With PBEsol, we obtain for face-centered cubic Au (at 1.5 GPa) a DOS within ~0.2 eV of E_F of 0.282 states/eV per atom, a ⟨v_F⟩ of 13.43 10⁵ m/s, a polycrystalline shear modulus in the Voigt-Reuss-Hill approximation of 26.16 GPa, a Hill-averaged Young's modulus of 74.96 GPa, an elastic stiffness coefficient c11 of 204.3 GPa and an elastic stiffness coefficient c12 of 175.7 GPa. Measurements on Au (Fm-3m) at ambient pressure find a shear modulus of 28.2 GPa (polycrystal). Measurements on Au (fcc, Fm-3m) at ambient pressure find a Young's modulus of 78 GPa, a C11 of 186 GPa and a C12 of 163.8 GPa (single crystal, 298 K, adiabatic).
Calculations on beta-cristobalite SiO2 (space group I-42d) (-3% biaxial strain in the (110) plane) with PBEsol yield a polycrystalline shear modulus in the Voigt-Reuss-Hill approximation of 25.86 GPa, a Hill-averaged Young's modulus of 58.78 GPa, a strain-induced change in total energy of 7.472 meV per atom, a mean biaxial stress (tension positive) of -2.511 GPa and a Voigt-Reuss-Hill Poisson ratio ν_VRH of 0.137. Measurements on unstrained SiO2 (amorphous) find a Young's modulus of 73 GPa (bulk). Measurements on unstrained SiO2 (amorphous, glass) find a shear modulus of 31 GPa. Measurements on unstrained SiO2 (amorphous, vitreous) find a Poisson's ratio of 0.17 (298 K).
With r2SCAN, we obtain for rhombohedral RbO3Br (space group R3m) (-0.5% biaxial strain in the (0001) plane) an a-axis length of 6.165 Å, a unit cell dimension c of 8.104 Å, a D_calc of 3.985 g cm⁻³, a shortest center-to-vertex distance in the Rb coordination polyhedron of 3.050 Å and a maximum first-shell Rb–neighbour separation r_max of 3.123 Å. When unstrained RbO3Br (R3m) is measured, a = 6.218, c = 8.099 Å (298 K, X-ray powder diffraction).
Calculations on trigonal InBNP (space group P3m1) with PBEsol yield an atomic volume of 13.7 Å³/atom.